Computed values

Calculations on rhombohedral Sn2GeSi (R3m) (-2% uniaxial strain parallel to [0001]) with LDA yield an a-axis lattice constant of 4.242 Å, a unit-cell parameter c of 20.73 Å, a volumetric mass density of 5.216 g/cc, an average distance from each atom to its closest neighbor of 2.549 Å, a shortest center-to-vertex distance in the Ge coordination polyhedron of 2.526 Å and a maximum distance from Ge to its first-shell neighbors of 2.598 Å. With GGA-PBE, we obtain for NbWO4 (Cmmm) (+0.75% uniaxial strain along [001]) an a-axis lattice constant of 7.024 Å, a b of 7.086 Å, a unit-cell parameter c of 2.819 Å, a volumetric mass density of 8.065 g/cc, an average distance from each atom to its closest neighbor of 2.010 Å and a shortest center-to-vertex distance in the W coordination polyhedron of 1.973 Å. Calculations on triclinic SnGe5Si10 (P1) (-1.2% uniaxial strain parallel to [010]) with GGA-PBEsol yield an a-axis lattice constant of 6.852 Å, a b of 7.792 Å, a unit-cell parameter c of 7.883 Å, a volumetric mass density of 3.673 g/cc, an average distance from each atom to its closest neighbor of 2.374 Å and a shortest center-to-vertex distance in the Sn coordination polyhedron of 2.516 Å. With GGA-PBE, we obtain for InAlN2 (P3m1) (+2% uniaxial strain along [0001]) an a-axis lattice constant of 3.321 Å, a unit-cell parameter c of 5.610 Å, a volumetric mass density of 5.261 g/cc, an average distance from each atom to its closest neighbor of 1.977 Å, a shortest center-to-vertex distance in the In coordination polyhedron of 2.124 Å and a maximum distance from In to its first-shell neighbors of 2.229 Å. With GGA-PBE, we obtain for hexagonal SmFe9Zn2 (P63/mmc) an a-axis lattice constant of 4.940 Å and a unit-cell parameter c of 15.52 Å. Calculations on TlInN2 (Cm) with GGA-PBEsol yield an a-axis lattice constant of 13.20 Å, a b of 3.594 Å, a unit-cell parameter c of 6.229 Å, a volumetric mass density of 8.843 g/cc, an average distance from each atom to its closest neighbor of 2.173 Å and an interaxial angle β in the conventional cell of 118.0 degrees. With GGA-PBEsol, we obtain for Sc4GaAl3N8 (Pm) (-2% uniaxial strain along [100]) an a-axis lattice constant of 5.945 Å, a b of 3.054 Å, a unit-cell parameter c of 9.190 Å, a volumetric mass density of 4.646 g/cc, an average distance from each atom to its closest neighbor of 2.077 Å and a shortest center-to-vertex distance in the Al coordination polyhedron of 1.992 Å. When MgGeO3 (ilmenite, R-3) is measured, the density is 4.97 g/cm³. With GGA-PBE, we obtain for monoclinic magnesium metagermanate (MgGeO3) (Cm) an a-axis lattice constant of 12.70 Å, a b of 3.005 Å, a unit-cell parameter c of 6.060 Å, a volumetric mass density of 4.284 g/cc, an average distance from each atom to its closest neighbor of 1.847 Å and an interaxial angle β in the conventional cell of 103.7 degrees. Calculations on orthorhombic ZrTi9Ge6 (Amm2) (P = 6 GPa) with r²SCAN yield an a-axis lattice constant of 5.149 Å, a b of 13.19 Å, a unit-cell parameter c of 7.423 Å, a volumetric mass density of 6.310 g/cc, an average distance from each atom to its closest neighbor of 2.567 Å and a shortest center-to-vertex distance in the Ge coordination polyhedron of 2.543 Å. Calculations on monoclinic Sr2InTaO6 (C2/m) with r²SCAN yield an a-axis lattice constant of 9.941 Å, a b of 5.755 Å, a unit-cell parameter c of 5.795 Å, a volumetric mass density of 6.966 g/cc, an average distance from each atom to its closest neighbor of 2.109 Å and an interaxial angle β in the conventional cell of 125.4 degrees. Measurements on unstrained Mg2GeO4 (orthorhombic, Pnma) find a density of 4.02 g/cm³. With GGA-PBE, we obtain for trigonal magnesium orthogermanate (Mg2GeO4) (P-3m1) ((0001) in-plane biaxial strain of -1%) an a-axis lattice constant of 6.005 Å, a unit-cell parameter c of 5.011 Å, a volumetric mass density of 3.931 g/cc, an average distance from each atom to its closest neighbor of 1.866 Å, a shortest center-to-vertex distance in the Mg coordination polyhedron of 2.033 Å and a maximum distance from Mg to its first-shell neighbors of 2.210 Å. As measured, MgNd2Ni2 (P4/mbm) has a = 7.525 Å (X-ray diffraction). Calculations on tetragonal MgNd2Ni2 (P4/mbm) with GGA-PBE yield an a-axis lattice constant of 7.487 Å and a unit-cell parameter c of 3.884 Å. As measured, unstrained Cu3Sn (phase not stated) has a density of 8.9 g/cm³ (298 K). Calculations on Cu3Sn (P63/mmc) (+3% uniaxial strain along [1-100]) with r²SCAN yield an a-axis lattice constant of 5.640 Å, a volumetric mass density of 9.051 g/cc, an average distance from each atom to its closest neighbor of 2.610 Å, a shortest center-to-vertex distance in the Sn coordination polyhedron of 2.717 Å, a maximum distance from Sn to its first-shell neighbors of 2.824 Å and a mean transverse strain ε_trans of -1.034 %. With GGA-PBE, we obtain for rhombohedral Al2AsSb (R3m) ((0001) in-plane biaxial strain of -1.6%) an a-axis lattice constant of 4.163 Å, a unit-cell parameter c of 20.94 Å, a volumetric mass density of 3.974 g/cc, an average distance from each atom to its closest neighbor of 2.528 Å, a shortest center-to-vertex distance in the Al coordination polyhedron of 2.485 Å and a maximum distance from Al to its first-shell neighbors of 2.686 Å. Calculations on tetragonal BaTi3O6 (P4/mmm) with GGA-PBE yield an a-axis lattice constant of 3.954 Å, a unit-cell parameter c of 7.781 Å, a volumetric mass density of 5.146 g/cc and an average distance from each atom to its closest neighbor of 2.094 Å. Calculations on tetragonal NiCu (I41/amd) ((001) in-plane biaxial strain of +2.25%) with GGA-PBE yield an a-axis lattice constant of 3.655 Å, a unit-cell parameter c of 6.854 Å, a volumetric mass density of 8.866 g/cc, an average distance from each atom to its closest neighbor of 2.505 Å, a shortest center-to-vertex distance in the Ni coordination polyhedron of 2.505 Å and a maximum distance from Ni to its first-shell neighbors of 2.585 Å. Calculations on rhombohedral BiSbTe3 (R3m) with PBE+D3(BJ) yield an a-axis lattice constant of 4.330 Å, a unit-cell parameter c of 29.91 Å, a volumetric mass density of 7.321 g/cc, an average distance from each atom to its closest neighbor of 3.063 Å, a shortest center-to-vertex distance in the Bi coordination polyhedron of 3.064 Å and a maximum distance from Bi to its first-shell neighbors of 3.229 Å. Calculations on Sr2AlNbO6 (P4/mmm) with LDA yield an a-axis lattice constant of 3.889 Å, a unit-cell parameter c of 7.698 Å, a volumetric mass density of 5.578 g/cc, an average distance from each atom to its closest neighbor of 2.057 Å, a shortest center-to-vertex distance in the Nb coordination polyhedron of 1.940 Å and a maximum distance from Nb to its first-shell neighbors of 1.945 Å. When unstrained HfNCl (R-3m) is measured, a = 3.577, c = 27.711 Å (single crystal, single-crystal X-ray diffraction). Calculations on rhombohedral hafnium nitride chloride (HfNCl) (R-3m) ((0001) in-plane biaxial strain of +0.5%) with PBE+D3(BJ) yield an a-axis lattice constant of 3.582 Å, a unit-cell parameter c of 27.46 Å, a volumetric mass density of 7.443 g/cc, an average distance from each atom to its closest neighbor of 2.322 Å, a shortest center-to-vertex distance in the Cl coordination polyhedron of 2.738 Å and a maximum distance from Cl to its first-shell neighbors of 3.043 Å. Calculations on orthorhombic FeCdO4 (Imma) (P = 9 GPa) with GGA-PBEsol yield an a-axis lattice constant of 5.109 Å, a b of 5.837 Å, a unit-cell parameter c of 9.695 Å, a volumetric mass density of 5.336 g/cc, an average distance from each atom to its closest neighbor of 1.744 Å and a mean Fe-site bond distance (CN = 6) of 1.847 Å. With GGA-PBE, we obtain for hexagonal TbFe4Cd (P63/mmc) an a-axis lattice constant of 5.087 Å and a unit-cell parameter c of 16.53 Å. Calculations on tetragonal Fe3Co2Ni (P4/mmm) with GGA-PBEsol yield an a-axis lattice constant of 2.849 Å, a unit-cell parameter c of 8.200 Å, a volumetric mass density of 8.584 g/cc and an average distance from each atom to its closest neighbor of 2.430 Å. With PBE+U, we obtain for cubic Mn3TlO4 (Fm-3m) an a-axis lattice constant of 9.684 Å. With GGA-PBEsol, we obtain for Sc2ZrAs2S2 (Pmmm) (+3% biaxial strain in the (010) plane) an a-axis lattice constant of 5.320 Å, a b of 5.233 Å, a unit-cell parameter c of 5.460 Å, a volumetric mass density of 4.316 g/cc, an average distance from each atom to its closest neighbor of 2.623 Å and a shortest center-to-vertex distance in the As coordination polyhedron of 2.616 Å. Calculations on trigonal SnSiGe2 (P3m1) with GGA-PBE yield an a-axis lattice constant of 4.156 Å, a unit-cell parameter c of 6.890 Å, a volumetric mass density of 4.705 g/cc and an average distance from each atom to its closest neighbor of 2.499 Å. With GGA-PBEsol, we obtain for orthorhombic Pd3Ru2PtSi3 (Amm2) ((001) in-plane biaxial strain of +1%) an a-axis lattice constant of 3.724 Å, a b of 10.82 Å, a unit-cell parameter c of 6.253 Å, a volumetric mass density of 10.55 g/cc, an average distance from each atom to its closest neighbor of 2.406 Å and a shortest center-to-vertex distance in the Pt coordination polyhedron of 2.361 Å. With GGA-PBE, we obtain for rhombohedral Bi7Sb (R3m) an a-axis lattice constant of 9.116 Å, a unit-cell parameter c of 12.14 Å, a volumetric mass density of 9.032 g/cc, an average distance from each atom to its closest neighbor of 3.063 Å, a shortest center-to-vertex distance in the Bi coordination polyhedron of 3.028 Å and a maximum distance from Bi to its first-shell neighbors of 3.102 Å. Measurements on unstrained TlInTe2 (I4/mcm) find a = 8.494 Å. With LDA, we obtain for TlSe-type thallium indium ditelluride (I4/mcm) ((110) in-plane biaxial strain of +2%) an a-axis lattice constant of 8.301 Å, a unit-cell parameter c of 7.178 Å, a volumetric mass density of 7.718 g/cc, an average distance from each atom to its closest neighbor of 2.982 Å, a shortest center-to-vertex distance in the Te coordination polyhedron of 2.809 Å and a maximum distance from Te to its first-shell neighbors of 2.818 Å. With GGA-PBEsol, we obtain for W2Ti2Si3Ge (Pm) an a-axis lattice constant of 5.105 Å, a b of 2.951 Å, a unit-cell parameter c of 7.878 Å, a volumetric mass density of 8.679 g/cc, an average distance from each atom to its closest neighbor of 2.574 Å and an interaxial angle β in the conventional cell of 90.01 degrees. With GGA-PBEsol, we obtain for tetragonal Ag2InN2I (I-4m2) ((001) in-plane biaxial strain of +1.5%) an a-axis lattice constant of 4.321 Å, a unit-cell parameter c of 11.25 Å, a volumetric mass density of 7.678 g/cc, an average distance from each atom to its closest neighbor of 2.353 Å, a shortest center-to-vertex distance in the I coordination polyhedron of 3.055 Å and a maximum distance from I to its first-shell neighbors of 3.055 Å. Calculations on orthorhombic Cu2CoPtAl4 (Cmmm) ((100) in-plane biaxial strain of -2%) with GGA-PBEsol yield an a-axis lattice constant of 6.096 Å, a b of 11.55 Å, a unit-cell parameter c of 2.905 Å, a volumetric mass density of 7.942 g/cc, an average distance from each atom to its closest neighbor of 2.509 Å and a shortest center-to-vertex distance in the Pt coordination polyhedron of 2.613 Å. With GGA-PBEsol, we obtain for monoclinic Ni3PdSi4 (Pm) (-2.4% uniaxial strain parallel to [010]) an a-axis lattice constant of 5.278 Å, a b of 3.312 Å, a unit-cell parameter c of 5.728 Å, a volumetric mass density of 6.549 g/cc, an average distance from each atom to its closest neighbor of 2.299 Å and a shortest center-to-vertex distance in the Si coordination polyhedron of 2.236 Å.